Simulation summary

According to DFT (PBE), orthorhombic LiBH₄ has a volume of 8.8 Å³/atom.

At the B3LYP level, rocksalt LiF shows a calculated least direct gap of 11.73 eV. In the lab, it shows a band gap of 13.6 eV (NaCl structure).

According to DFT (PBEsol), rhombohedral CsGeBr3 (R3m) has a calculated band gap of 0.62 eV.

According to vdW-DF-cx, hexagonal Mo₃Ni₂O₈ (P6₃mc, #186) has a spin moment of Ni of 1.44 μB. Experiment gives it an ordered moment of 1.47 μB (hexagonal, polar honeycomb M2Mo3O8 type, single crystal, for Ni, 2 K, single-crystal neutron diffraction).

According to DFT (r2SCAN), orthorhombic CdTmCsTe₃ (Cmcm, #63) has a lattice constant a of 4.490 Å, a lattice constant b of 17.118 Å and a lattice constant c of 11.778 Å. In the lab, it shows a = 4.457, b = 16.824, c = 11.696 Å (293 K, diffraction, on the paper's own axes).

According to LAK, orthorhombic NiTa₂S₅ (Cmcm, #63) has a volume of 21.0 Å³/atom.

At the revPBE+D3 level, hcp Zn (P63/mmc) shows a volume of 13.8 Å³/atom. Measurements on Zn (P63/mmc) find a volume of 15.21 Å³/atom (diffraction).

At the HSE06+D3 level, Gd-211 (CuGd₂BaO₅) shows a calculated band gap of 3.68 eV.

According to diffusion Monte Carlo, carobbiite (KF) (r²SCAN-relaxed geometry) has a cohesive energy of 3.81 eV per atom. In the lab, it shows a cohesive energy of 175.8 kcal/mol, or 3.812 eV per atom (experimental atomization energy per formula unit).

According to AM05, orthorhombic IrSe₂ (Pnma, #62) has a volume of 19.4 Å³/atom. As measured, it has a volume of 19.35 Å³/atom (diffraction).

At the MS2 level, tetragonal VNdO₄ (remark: without LO-TO splitting) shows a highest zone-center phonon of 895 cm-1. As measured, it has a highest zone-centre phonon of 871 cm⁻¹ (Raman).

At the r2SCAN0 level, BaFe12O19 (P63/mmc) shows a formation energy of -2.15 eV/atom.

According to revPBE, orthorhombic GaLiO₂ (Pna2₁, #33) has an isotropic shear modulus of 46.4 GPa, an isotropic Young's modulus of 116 GPa, an isotropic Poisson's ratio of 0.254, an elastic constant C11 of 156 GPa, an elastic constant C12 of 57.9 GPa and an elastic constant C13 of 41.7 GPa.

At the PBE0 level, orthorhombic AgCs₂F₄ (Cmce, #64) shows a volume of 22.1 Å³/atom. In experiments on AgCs2F4 (I4/mmm), the volume is 21.27 Å³/atom (diffraction).

According to HSEsol, monoclinic TeCl₄ (C2/c, #15) has a formation energy of -0.65 eV/atom. Experimentally, it has a formation enthalpy of -322.8 kJ/mol (298 K).

At the vdW-DF-cx level, rutile GeO₂ shows an elastic constant C33 of 530 GPa, an elastic constant C44 of 142 GPa and an elastic constant C66 of 244 GPa. Measurements on it find a C33 of 599.4 GPa (single crystal, ultrasonics), a C44 of 161.5 GPa (single crystal, ultrasonics) and a C66 of 258.4 GPa (single crystal, ultrasonics).

According to HSE06+D3, Eu2O2(SO4) (C2/c) has a volume of 12.1 Å³/atom. In experiments on it, the volume is 12.36 Å³/atom (diffraction).

According to BEEF-vdW, monoclinic SbTeI (C2/m, #12) has a lattice constant a of 14.881 Å, a lattice constant b of 4.346 Å, a lattice constant c of 9.876 Å and a cell angle β of 130.49 degrees. In experiments on it, a = 13.698, b = 4.229, c = 9.191 Å (monoclinic, single crystal, single-crystal XRD, on the paper's own axes).

At the AM05 level, hcp Dy (P63/mmc) shows an isotropic shear modulus of 26.1 GPa, an isotropic Young's modulus of 64.7 GPa, an isotropic Poisson's ratio of 0.237, an elastic constant C11 of 72.3 GPa, an elastic constant C12 of 19.6 GPa and an elastic constant C13 of 25.0 GPa. In the lab, it shows a shear modulus of 25.4 GPa (hcp), a Young's modulus of 63.1 GPa (hcp), a Poisson's ratio of 0.247 (hcp, 300 K), a C11 of 74.66 GPa (hexagonal, single crystal, 298 K), a C12 of 25.3 GPa (single crystal, 300 K) and a C13 of 21.8 GPa (295 K, measured values compiled by Hearmon).

According to MS2, rocksalt ZrN (Fm-3m, #225) has a lattice constant a of 4.573 Å. In the lab, ZrN (Fm-3m) shows a = 4.567 Å (NaCl type).

According to r2SCAN+rVV10, CuSO4·5H2O (P-1) has a cohesive energy of 3.82 eV per atom.

At the r2SCANh level, NaClO3 (P213) shows an isotropic shear modulus of 16.0 GPa, an isotropic Young's modulus of 41.1 GPa, an isotropic Poisson's ratio of 0.280, an elastic constant C11 of 59.6 GPa, an elastic constant C12 of 17.0 GPa and an elastic constant C13 of 17.0 GPa. Experiment gives NaClO3 (P213) a shear modulus of 13.8 GPa (cubic, 298 K, Hill average of single-crystal constants, ultrasonic pulse), a Poisson's ratio of 0.271 (cubic, 298 K, Hill average of single-crystal constants, ultrasonic pulse), a C11 of 50.9 GPa (cubic, single crystal) and a C12 of 14.7 GPa (cubic).

According to B3LYP, cubic OsTe₂ (Pa-3, #205) has a calculated least direct gap of 1.20 eV.

At the MACE-MPA-0 (a learned potential that was trained on PBE), at its own relaxed structure and not DFT's level, Co2FeSi (Fm-3m) shows a formation energy of -0.35 eV/atom. When Co2FeSi (Fm-3m) is measured, the formation enthalpy is -0.398 eV/atom (powder, 298 K, high-temperature direct synthesis calorimetry).

At the r2SCANh level, cubic BN (F-43m, #216) shows a highest phonon at Γ with LO-TO splitting of 1323 cm⁻¹ and a LO phonon at Γ of 1323 cm⁻¹. Experiment gives BN (F-43m) a zone-centre LO phonon of 1305 cm⁻¹ (cubic, polycrystal, Raman scattering).

According to RPBE, zircon VGdO₄ has a spin moment of Gd of 6.84 μB.

At the PBE0 level, monoclinic MnCoNiLi₃O₆ (C2, #5) (remark: the highest of several in any direction) shows a LO phonon at Γ of 717 cm⁻¹.

At the OFR2 level, triclinic Ta₂Tl₄S₁₁ (P-1, #2) shows a lattice constant a of 7.803 Å, a lattice constant b of 8.876 Å, a lattice constant c of 13.186 Å, a cell angle α of 72.65 degrees, a cell angle β of 89.04 degrees and a cell angle γ of 85.56 degrees.

According to r2SCANh, Mn2O3 (Pbca) (remark: in its own antiferromagnetic order) has a magnetic moment of 0.00 μB/atom.

According to revPBE, orthorhombic CrAg₂O₄ (remark: it relaxed far from the starting structure) has a volume of 23.9 Å³/atom. Experiment gives it a volume of 13.99 Å³/atom (diffraction).

According to vdW-DF3-opt2, clinopyroxene MgCaSi₂O₆ has an elastic constant C33 of 263 GPa, an elastic constant C44 of 79.3 GPa and an elastic constant C66 of 75.9 GPa.

At the r2SCAN+rVV10 level, monoclinic CsH₂PO₄ (P2₁/m, #11) shows an isotropic shear modulus of 11.9 GPa, an isotropic Young's modulus of 31.1 GPa, an isotropic Poisson's ratio of 0.308, an elastic constant C11 of 87.6 GPa, an elastic constant C12 of 17.1 GPa and an elastic constant C13 of 10.7 GPa.